First-principles data

Within PBE+U, Cs2RbMnF6 (No. 139) is found to have an atomic volume of 20.7 Å³/atom. MnCoNi6 (No. 123) was studied in GGA-PBE, where its atomic volume equals 11.2 Å³/atom. Within WC, SnSiO4 (No. 82) (under biaxial strain of +1% in the (110) plane) is found to have an atomic volume of 18.2 Å³/atom. Within PET-OMat-S (machine-learned potential), HfTaNbN3 (No. 44) (+2.4% [001] uniaxial strain) is found to have an atomic volume of 11.3 Å³/atom. zinc-blende BeO (under biaxial strain of -0.8% in the (111) plane) was studied in WC, where its atomic volume equals 6.8 Å³/atom. As measured, unstrained BeO (P63mc) has a volume of 6.90 Å³/atom (diffraction). Within GGA-PBEsol, NbAl2 (No. 139) is found to have an atomic volume of 16.1 Å³/atom. Within GGA-PBE, Sc5In2N7 (No. 166) is found to have an atomic volume of 12.0 Å³/atom. BaMn2Bi2 (I4/mmm) was studied in SevenNet-l3i5 (machine-learned potential), where its atomic volume equals 29.4 Å³/atom.